Formula & Symmetry & Case & experiment & Method & Volume [Å³ per atom] \\
\hline
Pd8TlTe2 & C2/m & - & - & r2SCAN & 17 \\
Ho3GeSe2 & Immm & spin-paired calculation & - & r2SCAN+rVV10 & 24 \\
GdNi2Sn2 & P4/nmm & - & - & r2SCAN & 19 \\
Zr6Ni16Al7 & Fm-3m & - & - & r2SCAN & 13 \\
SiO2 (silica) & Cm & - & volume 18.43 Å³/atom (298 K, diffraction) & r2SCAN+rVV10 & 18 \\
CaTb2Zn3 & P4/mmm & - & - & r2SCAN+rVV10 & 23 \\
Ba2ZnV2O8 & P21/c & - & volume 15.12 Å³/atom (diffraction) & r2SCAN & 15 \\
NbCuGa2 & P4/mmm & - & - & r2SCAN+rVV10 & 15 \\
Li(NH3)I & Cmc21 & - & - & r2SCAN+rVV10 & 16 \\
La3Ru8B6 & Fmmm & - & - & r2SCAN & 14 \\
Ba7AgGa5Se15 & P31c & - & - & r2SCAN+rVV10 & 29 \\
CaY5Ag6 & Cmmm & - & - & r2SCAN & 24 \\